First-principles data

NaTiNBr (R3m) (+3% biaxial strain in the (0001) plane, other dimensions held) was studied in GGA-PBEsol, where its Fermi velocity averaged over the Fermi surface equals 1.493 10⁵ m/s, its largest on-site spin moment equals 0.697 Bohr magnetons, its energy difference ΔE with respect to the unstrained lattice equals 17.91 meV/atom and its average of the two in-plane principal stresses (tension taken as positive) equals 6.143 GPa.
Co2VSi (Fm-3m) was studied in DFT-LDA (remark: doubtful), where its Fermi velocity averaged over the Fermi surface equals 1.871 10⁵ m/s and its near-EF spin polarization equals -18.42 %.
Cu₂Co (Fm3̄m, cubic) was studied in optB88-vdW, where its Fermi velocity averaged over the Fermi surface equals 1.486 10⁵ m/s, its near-EF spin polarization equals -79.31 % and its largest on-site spin moment equals 1.414 Bohr magnetons.
Within r2SCAN+rVV10, Sn₂CGe (P6̄m2, hexagonal) (remark: doubtful) is found to have a Fermi velocity averaged over the Fermi surface of 4.875 10⁵ m/s.
Within AM05, zirconium(III) nitride (ZrN) (P6₃/mmc, hexagonal) (remark: doubtful) is found to have a Fermi velocity averaged over the Fermi surface of 4.762 10⁵ m/s.
WMoN2 (P3m1) (+3% biaxial strain in the (10-10) plane) was studied in GGA-PBE (remark: doubtful: the k-mesh, or the interpolation on it, may be too coarse), where its Fermi velocity averaged over the Fermi surface equals 3.590 10⁵ m/s.
Within r2SCAN+D3(BJ)-ATM, copper(I) gallium oxide (CuGaO₂) (I4mm, tetragonal) (external pressure of 12 GPa) is found to have a Fermi velocity averaged over the Fermi surface of 5.588 10⁵ m/s.
AgAu (P6̄m2, hexagonal) was studied in PBE+SOC, where its Fermi velocity averaged over the Fermi surface equals 11.97 10⁵ m/s.
europium monotelluride (EuTe) (Fm3̄m, cubic) was studied in GGA-PBEsol, where its Fermi velocity averaged over the Fermi surface equals 1.567 10⁵ m/s, its Hill-averaged shear modulus GH equals 26.72 GPa, its Young's modulus E in the Hill approximation equals 65.58 GPa, its stiffness matrix element C11 equals 112.6 GPa, its stiffness matrix element C12 equals 3.81 GPa and its stiffness matrix element C44 equals 15.88 GPa. Measurements on EuTe (Fm-3m) find a C11 of 93.6 GPa (77.6 K), a C12 of 6.7 GPa (single crystal, 77.6 K, ultrasonic velocities) and a C44 of 16.3 GPa (77.6 K).
Within GGA-PBE, MgGePBi (R3m, rhombohedral) is found to have a Fermi velocity averaged over the Fermi surface of 7.568 10⁵ m/s.
titanium disulphide (TiS₂) (P3̄m1, trigonal) ([112̄0] axis strained uniaxially by +0.75%) was studied in WC, where its Fermi velocity averaged over the Fermi surface equals 3.422 10⁵ m/s.
Within GGA-PBEsol, L12 AgPt₃ is found to have a Fermi velocity averaged over the Fermi surface of 4.320 10⁵ m/s.
AlAgRuW (F4̄3m, cubic) was studied in GGA-PBEsol, where its Fermi velocity averaged over the Fermi surface equals 2.944 10⁵ m/s.
GaTlNP (R3m, rhombohedral) (external pressure of 3 GPa) was studied in r2SCAN+D3(BJ) (remark: doubtful), where its Fermi velocity averaged over the Fermi surface equals 7.665 10⁵ m/s.
CoPdO₂ delafossite was studied in revPBE, where its Fermi velocity averaged over the Fermi surface equals 4.894 10⁵ m/s.
CsCl-type AgCd was studied in GGA-PBE (remark: doubtful), where its Fermi velocity averaged over the Fermi surface equals 14.39 10⁵ m/s.
Within GGA-PBEsol, NiPdCoFe (Pmmm, orthorhombic) (remark: doubtful) is found to have a Fermi velocity averaged over the Fermi surface of 3.551 10⁵ m/s.
Within GGA-PBE, In₃Na (Pm3̄m, cubic) (remark: doubtful) is found to have a Fermi velocity averaged over the Fermi surface of 10.07 10⁵ m/s.
Within r²SCAN, MoHfN₂ (P3̄m1, trigonal) is found to have a Fermi velocity averaged over the Fermi surface of 3.732 10⁵ m/s.
Within rSCAN, CoCu3 (Pmm2) (remark: doubtful) is found to have a Fermi velocity averaged over the Fermi surface of 4.526 10⁵ m/s.
Within MS2, AuIn₃ (Fm3̄m, cubic) (at the lattice parameters of In₃Ga) (remark: doubtful) is found to have a Fermi velocity averaged over the Fermi surface of 11.13 10⁵ m/s.
Within DFT-LDA, α-MnTe (P63/mmc) (-1% biaxial strain in the (0001) plane) is found to have a Fermi velocity averaged over the Fermi surface of 3.463 10⁵ m/s, a largest on-site spin moment of 4.140 Bohr magnetons, an energy difference ΔE with respect to the unstrained lattice of 1.164 meV/atom and an average of the two in-plane principal stresses (tension taken as positive) of -0.909 GPa. As measured, unstrained MnTe (NiAs type, P63/mmc) has an ordered moment of 5 μB (for Mn).
Within r²SCAN, LiAgPd₂ (Fm3̄m, cubic) (at the lattice parameters of Pd₂AgCu) is found to have a Fermi velocity averaged over the Fermi surface of 4.215 10⁵ m/s.
L12 Ni3Ge (Pm-3m) was studied in GGA-PBEsol, where its Fermi velocity averaged over the Fermi surface equals 1.632 10⁵ m/s.
alpha′-InAg₃ was studied in GGA-PBEsol (remark: doubtful), where its Fermi velocity averaged over the Fermi surface equals 12.51 10⁵ m/s.
AgSbTeSe (R3m, rhombohedral) was studied in WC, where its Fermi velocity averaged over the Fermi surface equals 5.147 10⁵ m/s.
Within GGA-PBE, AgCuAl2 (R3m) (remark: doubtful) is found to have a Fermi velocity averaged over the Fermi surface of 8.106 10⁵ m/s.
Within GGA-PBE, ZrBaO₂ (R3m, rhombohedral) ([0001] axis strained uniaxially by -2%) is found to have a Fermi velocity averaged over the Fermi surface of 1.801 10⁵ m/s, an energy difference ΔE with respect to the unstrained lattice of 2.355 meV/atom and a uniaxial tensile stress (negative in compression) of -1.598 GPa.
Within PBE+D3(BJ), ordered Ga₀.₅Al₀.₅ (Aem2, orthorhombic) (remark: doubtful) is found to have a Fermi velocity averaged over the Fermi surface of 6.989 10⁵ m/s.
L12 PtAu3 (Pm-3m) was studied in PBE+SOC, where its Fermi velocity averaged over the Fermi surface equals 5.990 10⁵ m/s.
Within rSCAN, Au₂Gd (P6/mmm, hexagonal) (external pressure of 3 GPa) (remark: doubtful) is found to have a Fermi velocity averaged over the Fermi surface of 5.374 10⁵ m/s.
L12 Al₃Lu (Pm3̄m, cubic) (-1% equibiaxial strain in (001)) was studied in GGA-PBEsol (remark: doubtful), where its Fermi velocity averaged over the Fermi surface equals 7.180 10⁵ m/s.